{"formula": "Mo6BaKSe6", "sg": "P-6, hexagonal", "xc": "LDA", "remark": "doubtful: it includes the strain energy of another functional's geometry", "ΔEf [eV/atom]": -0.79}
{"formula": "Y3RuSn3Ge2", "sg": "P-62m", "case": "-0.75% uniaxial strain along [1-100]", "xc": "HSE06", "atomic volume [Å3/atom]": 22.3}
{"formula": "α-stannous selenide", "sg": "Pnma, orthorhombic", "case": "+1.2% [100]/[010] shear strain", "xc": "HSE06", "computed min. direct gap [eV]": 1.410, "median optical excitation energy [eV]": 3.446, "measured": "unstrained SnSe (orthorhombic layered Pmcn, Pnma): smallest direct gap = 1.05 eV (300 K, polarised white-light reflection/transmission)"}
{"formula": "ZrHg2Sb", "sg": "I-4m2", "xc": "r2SCAN", "remark": "without LO-TO splitting", "top zone-centre optical mode [cm⁻¹]": 130}